HfTaGe in P4/nmm, no. 129, at 7.5 GPa by DFT-PBEsol → DOS near EF (about ±0.2 eV) 0.345 states/eV per atom
Cd₄SnO₅ in I4/mmm, no. 139 by DFT-r2SCAN → DOS near EF (about ±0.2 eV) 0.070 states/eV per atom
PdFe₈Pt in Cmmm, no. 65 by DFT-r2SCAN → DOS near EF (about ±0.2 eV) 0.586 states/eV per atom, spin polarization near the Fermi level -53.68 %, maximum local spin moment 2.912 Bohr magnetons
TaCo₂B₄ in Immm, no. 71 by DFT-HSE06 → DOS near EF (about ±0.2 eV) 0.193 states/eV per atom, GH 229.2 GPa, Hill Young's modulus EH 557.0 GPa, Voigt-Reuss-Hill Poisson ratio ν_VRH 0.215, longitudinal wave speed cL in a polycrystal 8.010 km s⁻¹, aggregate shear-wave velocity VS 4.827 km s⁻¹
TaNbSi3C5 in P3m1, +2% uniaxial strain along [1-100], other dimensions held by DFT-HSE06 → DOS near EF (about ±0.2 eV) 0.214 states/eV per atom
W₂Nb₃Ni in Pmmm, no. 47 by r²SCAN-L → DOS near EF (about ±0.2 eV) 0.876 states/eV per atom
W₂Mn₃Co in R3̄m, no. 166 by DFT-PBEsol → DOS near EF (about ±0.2 eV) 1.049 states/eV per atom
InGaAsSb in P4/mmm by r²SCAN+rVV10 → DOS near EF (about ±0.2 eV) 0.535 states/eV per atom, Fermi velocity averaged over the Fermi surface 8.293 10⁵ m/s
Al₄N₃Sb in P4̄m2, no. 115 by DFT-r2SCAN → DOS near EF (about ±0.2 eV) 0.297 states/eV per atom
NpGa₂ in Fd3̄m, no. 227 by DFT-PBEsol → DOS near EF (about ±0.2 eV) 1.822 states/eV per atom, spin polarization near the Fermi level 69.73 %, maximum local spin moment 3.882 Bohr magnetons [measured: NpGa2 (P6/mmm): ordered moment 2.39 μB (for Np, Mössbauer spectroscopy and magnetization)]
Si₃C₂ in I4̄m2, no. 119 by DFT-r2SCAN → DOS near EF (about ±0.2 eV) 0.392 states/eV per atom
niobium(II) sulfide in P6̄m2, no. 187, +1% biaxial strain in the (10-10) plane by DFT-HSE06 → DOS near EF (about ±0.2 eV) 0.521 states/eV per atom, Fermi velocity averaged over the Fermi surface 6.787 10⁵ m/s, energy relative to the unstrained structure 3.561 meV per atom, mean in-plane stress (negative in compression) 3.789 GPa
ZnAl₅ in Cmmm, no. 65, on the lattice of ZnGa5 by DFT-HSE06 → DOS near EF (about ±0.2 eV) 0.372 states/eV per atom
yttrium hypocarbide electride, +3.38% shear strain between [11-20] and [0001] by WC → DOS near EF (about ±0.2 eV) 0.934 states/eV per atom, Fermi velocity averaged over the Fermi surface 2.168 10⁵ m/s
CaIrGaSn in Cmc2₁, no. 36, at 1.5 GPa by r²SCAN+SOC → DOS near EF (about ±0.2 eV) 0.440 states/eV per atom
Sr₂RhZn in Amm2, no. 38 by DFT-r2SCAN → DOS near EF (about ±0.2 eV) 0.476 states/eV per atom, Fermi velocity averaged over the Fermi surface 4.483 10⁵ m/s, energy relative to the R3m phase 50.75 meV per atom
BaPdP in P6₃/mmc, no. 194 by WC → DOS near EF (about ±0.2 eV) 0.637 states/eV per atom
Ca2Ni6SnC in R-3m, -2.4% biaxial strain in the (0001) plane by DFT-r2SCAN (remark: doubtful: the average over energy may be far from the value at the Fermi level itself, and can even change the other way) → DOS near EF (about ±0.2 eV) 0.478 states/eV per atom
La4Co3Zn in Pmm2, on the lattice of La4Pt3Zn by DFT-PBEsol → DOS near EF (about ±0.2 eV) 1.106 states/eV per atom, spin polarization near the Fermi level -6.69 %, maximum local spin moment 0.669 Bohr magnetons
CoNiGe₂Si₂ in R3m, no. 160, at 5 GPa by rMS-RPBEl → DOS near EF (about ±0.2 eV) 0.188 states/eV per atom
Co₃AgAl₄ in Im3̄m, no. 229 by DFT-PBEsol → DOS near EF (about ±0.2 eV) 0.509 states/eV per atom, spin polarization near the Fermi level 20.07 %, GH 76.81 GPa, Hill Young's modulus EH 199.8 GPa, elastic modulus C11 217.7 GPa, elastic modulus C12 141.4 GPa
Cd₅S₃SeTe in R3m, no. 160, at 8 GPa by WC → DOS near EF (about ±0.2 eV) 0.133 states/eV per atom
InAlSb₂ in P6₃mc, no. 186 by rev-vdW-DF2 → DOS near EF (about ±0.2 eV) 0.387 states/eV per atom
Mn4FeNi3 in Pmmm by vdW-DF2 → DOS near EF (about ±0.2 eV) 1.070 states/eV per atom, spin polarization near the Fermi level -4.83 %, maximum local spin moment 3.291 Bohr magnetons